Computed values

Within hybrid DFT (HSE06), tetragonal CoNiAu₂Sn₈ in I4/mmm is found to have a volume per atom of 22.4 Å³/atom. orthorhombic ScIn₂AlN₄ in Amm2 (external pressure of 5 GPa) was studied in PET-OMat-S (machine-learned potential), where its volume per atom equals 13.8 Å³/atom. tetragonal ZnIn₂SnN₄ in I4̄ was studied in DFT (PBEsol), where its volume per atom equals 14.4 Å³/atom. When PdSn2 (I41/acd) is measured, the volume is 21.37 Å³/atom (diffraction). PdSn2 in Pnnm was studied in BEEF-vdW, where its volume per atom equals 24.0 Å³/atom. tetragonal Ti₃RhCo₂ in P4/mmm was studied in DFT (PBEsol), where its volume per atom equals 13.3 Å³/atom. Experiment gives unstrained LaInO3 (Pnma) a volume of 13.97 Å³/atom (295 K, diffraction). orthorhombic perovskite LaInO₃ (ε_[100] = -2.25%, uniaxial) was studied in hybrid DFT (HSE06), where its volume per atom equals 13.9 Å³/atom. Within MACE-MPA-0 (machine-learned potential), BaMn2Ge2 in I4/mmm is found to have a volume per atom of 21.2 Å³/atom. Within SevenNet-l3i5 (machine-learned potential), Rb2NiBr5 in I4mm is found to have a volume per atom of 35.6 Å³/atom. Within rev-vdW-DF2, CsAgC2 in P4/mmm is found to have a volume per atom of 30.5 Å³/atom. cubic Nb₃Ru in Fm3̄m (external pressure of 10 GPa) was studied in HISS, where its volume per atom equals 15.7 Å³/atom. cubic HfNiZn₂ in F4̄3m was studied in DFT (r2SCAN), where its volume per atom equals 14.4 Å³/atom. As measured, HfGa2 (I41/amd) has a volume of 17.36 Å³/atom (diffraction). orthorhombic HfGa₂ in Cmcm was studied in hybrid DFT (HSE06), where its volume per atom equals 18.0 Å³/atom. cubic ordered Cd₀.₇₅Hg₀.₂₅S in P4̄3m was studied in PBEsol+D3(BJ), where its volume per atom equals 24.1 Å³/atom. Within optPBE-vdW, monoclinic YCl in C2/m is found to have a volume per atom of 28.4 Å³/atom. BaZn2MgSi2O8 in P-3 was studied in BLYP, where its volume per atom equals 12.4 Å³/atom. Within PET-MAD-S 1.6 (machine-learned potential), tetragonal BaInGa₃ in I4̄m2 (+3% biaxial strain parallel to (001)) is found to have a volume per atom of 25.1 Å³/atom. cubic FeAu₇ in Fm3̄m was studied in EAM (force field) (remark: not the ground state), where its volume per atom equals 16.2 Å³/atom. VWMo2Si8 in P4/mmm was studied in PET-OMat-S (machine-learned potential), where its volume per atom equals 13.4 Å³/atom. Within hybrid DFT (HSE06), orthorhombic YInTe₂ in Amm2 is found to have a volume per atom of 28.7 Å³/atom. Within DFT (PBEsol), triclinic RbSnAlF₆ in P1 is found to have a volume per atom of 15.9 Å³/atom. Within GFN1-xTB (tight binding), trigonal W₃SnS₇Se in P3m1 (remark: doubtful: it relaxed to a cell whose proportions differ from the given one's by over 8%) is found to have a volume per atom of 17.2 Å³/atom. tetragonal Cu₃BiS₄ in I4̄2m was studied in r2SCAN+SOC, where its volume per atom equals 20.2 Å³/atom. In experiments on Li2ZnGeS4 (Pc), the volume is 19.84 Å³/atom (296 K, diffraction). Within DFT (r2SCAN), tetragonal Li₂ZnGeS₄ in I4̄2m is found to have a volume per atom of 19.7 Å³/atom. Within DFT (PBEsol), tetragonal Ni₂CuAl in P4/mmm is found to have a volume per atom of 11.2 Å³/atom.